{"formula": "trigonal VZrI6", "sg": "P-31m", "xc": "r²SCAN+D3(BJ)", "remark": "not the ground state", "a-axis length [Å]": 7.213, "cell parameter along the c axis [Å]": 6.745, "density [g/cm^3]": 4.937, "mean distance to the closest neighbouring atom [Å]": 2.835}
{"formula": "AgBiOSe", "sg": "P4/nmm", "case": "+1.5% biaxial strain in the (110) plane", "xc": "HSE06", "a-axis length [Å]": 4.006, "cell parameter along the c axis [Å]": 9.655, "density [g/cm^3]": 8.830, "mean distance to the closest neighbouring atom [Å]": 2.567, "d_min(Bi–first shell) [Å]": 2.345, "d_max from Bi to its first coordination shell [Å]": 2.345}
{"formula": "PbCdSn2Sb4", "sg": "I-4", "case": "-0.8% biaxial strain in the (001) plane", "xc": "r2SCAN", "a-axis length [Å]": 6.762, "cell parameter along the c axis [Å]": 13.24, "density [g/cm^3]": 5.725, "mean distance to the closest neighbouring atom [Å]": 2.877, "d_min(Cd–first shell) [Å]": 2.866, "d_max from Cd to its first coordination shell [Å]": 2.866}
{"formula": "rhombohedral SnBaK2I6", "sg": "R3", "case": "+0.8% strain applied along the [11-20] axis", "xc": "HSE06", "a-axis length [Å]": 8.719, "cell parameter along the c axis [Å]": 22.52, "density [g/cm^3]": 3.660, "mean distance to the closest neighbouring atom [Å]": 3.292, "d_min(Ba–first shell) [Å]": 3.428, "d_max from Ba to its first coordination shell [Å]": 3.473}
{"formula": "rhombohedral Sr4Te3", "sg": "R-3m", "xc": "r2SCAN", "a-axis length [Å]": 4.674, "cell parameter along the c axis [Å]": 46.04, "density [g/cm^3]": 4.194, "mean distance to the closest neighbouring atom [Å]": 3.333, "d_min(Te–first shell) [Å]": 3.328, "d_max from Te to its first coordination shell [Å]": 3.345}
{"formula": "infinite-layer CuSrO2", "sg": "P4/mmm", "xc": "r2SCAN", "a-axis length [Å]": 3.906, "cell parameter along the c axis [Å]": 3.449, "density [g/cm^3]": 5.780, "mean distance to the closest neighbouring atom [Å]": 2.116, "d_min(O–first shell) [Å]": 1.953, "d_max from O to its first coordination shell [Å]": 1.953, "lab value": "a = 3.93, c = 3.43 Å (tetragonal); CuSrO2 (Cmcm): density 5.32 g/cm³ (single crystal, X-ray density)"}
{"formula": "tetragonal Hf5BN4", "sg": "I4/m", "case": "at 1.5 GPa", "xc": "r2SCAN", "a-axis length [Å]": 7.248, "cell parameter along the c axis [Å]": 4.557, "density [g/cm^3]": 13.31, "mean distance to the closest neighbouring atom [Å]": 2.264, "d_min(N–first shell) [Å]": 2.260, "d_max from N to its first coordination shell [Å]": 2.311}
{"formula": "ZrTeHI", "sg": "R3m", "xc": "r²SCAN+D3(BJ)", "a-axis length [Å]": 3.765, "cell parameter along the c axis [Å]": 22.42, "density [g/cm^3]": 6.276, "mean distance to the closest neighbouring atom [Å]": 2.557}
{"formula": "tetragonal RhLaAs", "sg": "I4_1md", "case": "under biaxial strain of -1.5% in the (001) plane", "xc": "r2SCAN", "a-axis length [Å]": 4.144, "cell parameter along the c axis [Å]": 15.21, "density [g/cm^3]": 8.056, "mean distance to the closest neighbouring atom [Å]": 2.698, "d_min(Rh–first shell) [Å]": 2.460, "d_max from Rh to its first coordination shell [Å]": 2.475, "lab value": "unstrained RhLaAs (I41md): a = 4.187, c = 14.95 Å (diffraction)"}
{"formula": "rhombohedral AlIn3Sb2As2", "sg": "R3m", "xc": "r2SCAN", "a-axis length [Å]": 4.401, "cell parameter along the c axis [Å]": 43.29, "density [g/cm^3]": 5.247, "mean distance to the closest neighbouring atom [Å]": 2.645, "d_min(Sb–first shell) [Å]": 2.764, "d_max from Sb to its first coordination shell [Å]": 2.826}
{"formula": "Ag2CuPSe4", "sg": "I-4", "xc": "r2SCAN", "a-axis length [Å]": 5.938, "cell parameter along the c axis [Å]": 10.58, "density [g/cm^3]": 5.573, "mean distance to the closest neighbouring atom [Å]": 2.373}
{"formula": "BeCu2Cl4", "sg": "I-42m", "case": "at 16 GPa", "xc": "HSE06", "a-axis length [Å]": 4.674, "density [g/cm^3]": 4.222, "mean distance to the closest neighbouring atom [Å]": 2.032, "d_min(Cl–first shell) [Å]": 1.960, "d_max from Cl to its first coordination shell [Å]": 2.212, "volume strain εV [%]": -26.04}
{"formula": "rhombohedral ordered Cs2S0.5Se0.5", "sg": "R-3m", "xc": "r2SCAN", "a-axis length [Å]": 5.874, "cell parameter along the c axis [Å]": 28.80, "density [g/cm^3]": 3.720, "mean distance to the closest neighbouring atom [Å]": 3.561}
{"formula": "Mn3FeB4", "sg": "Pm", "xc": "r2SCAN", "a-axis length [Å]": 4.091, "length of lattice vector b [Å]": 2.943, "cell parameter along the c axis [Å]": 5.495, "density [g/cm^3]": 6.624, "mean distance to the closest neighbouring atom [Å]": 1.973, "conventional-cell β [deg]": 90.04}
{"formula": "orthorhombic AlZn2Ag4", "sg": "Cmmm", "xc": "r2SCAN", "remark": "doubtful: the k-mesh, or the interpolation on it, may be too coarse", "a-axis length [Å]": 6.885, "length of lattice vector b [Å]": 8.411, "cell parameter along the c axis [Å]": 4.094}
{"formula": "tetragonal InPt2Sc", "sg": "I-4m2", "xc": "r2SCAN", "a-axis length [Å]": 3.994, "cell parameter along the c axis [Å]": 8.712, "density [g/cm^3]": 13.14, "mean distance to the closest neighbouring atom [Å]": 2.824}
{"formula": "orthorhombic WV2Si6", "sg": "C222", "xc": "r2SCAN", "a-axis length [Å]": 4.577, "length of lattice vector b [Å]": 7.901, "cell parameter along the c axis [Å]": 6.375, "density [g/cm^3]": 6.544, "mean distance to the closest neighbouring atom [Å]": 2.477}
{"formula": "cubic Cs3TeO4F", "sg": "P-43m", "xc": "r2SCAN", "a-axis length [Å]": 6.180, "density [g/cm^3]": 4.286, "mean distance to the closest neighbouring atom [Å]": 2.379, "d_min(F–first shell) [Å]": 3.090, "d_max from F to its first coordination shell [Å]": 3.090}
{"formula": "rhombohedral LaF2I", "sg": "R-3m", "xc": "HSE06+D3", "a-axis length [Å]": 4.210, "cell parameter along the c axis [Å]": 35.04, "density [g/cm^3]": 5.628, "mean distance to the closest neighbouring atom [Å]": 2.647}
{"formula": "tetragonal CaRbCsCl4", "sg": "I4mm", "case": "under biaxial strain of +1.2% in the (001) plane", "xc": "r2SCAN", "a-axis length [Å]": 5.417, "cell parameter along the c axis [Å]": 16.85, "density [g/cm^3]": 2.689, "mean distance to the closest neighbouring atom [Å]": 2.884, "d_min(Rb–first shell) [Å]": 3.323, "d_max from Rb to its first coordination shell [Å]": 3.843}
{"formula": "rhombohedral ordered Mg0.2Cd0.8S", "sg": "R3m", "case": "under biaxial strain of -1.2% in the (11-20) plane", "xc": "HSE06", "a-axis length [Å]": 4.107, "cell parameter along the c axis [Å]": 49.97, "density [g/cm^3]": 4.279, "mean distance to the closest neighbouring atom [Å]": 2.504, "d_min(Cd–first shell) [Å]": 2.528, "d_max from Cd to its first coordination shell [Å]": 2.538}
{"formula": "rhombohedral AlRu4Ti3", "sg": "R-3m", "xc": "r2SCAN", "a-axis length [Å]": 4.312, "cell parameter along the c axis [Å]": 21.04, "density [g/cm^3]": 8.454, "mean distance to the closest neighbouring atom [Å]": 2.608}
{"formula": "orthorhombic silicon carbide (SiC)", "sg": "Imm2", "case": "at 15 GPa", "xc": "r2SCAN", "a-axis length [Å]": 3.024, "length of lattice vector b [Å]": 9.203, "cell parameter along the c axis [Å]": 4.401, "density [g/cm^3]": 3.261, "mean distance to the closest neighbouring atom [Å]": 1.729, "d_min(C–first shell) [Å]": 1.585, "lab value": "SiC (α, P63mc) at ambient pressure: density 3.2 g/cm³ (ceramic, sintered)"}
{"formula": "rhombohedral ordered Cd0.4Hg0.6Te", "sg": "R3m", "case": "under biaxial strain of -2% in the (0001) plane", "xc": "r2SCAN", "a-axis length [Å]": 4.554, "cell parameter along the c axis [Å]": 57.72, "density [g/cm^3]": 7.037, "mean distance to the closest neighbouring atom [Å]": 2.819, "d_min(Te–first shell) [Å]": 2.814, "d_max from Te to its first coordination shell [Å]": 2.837}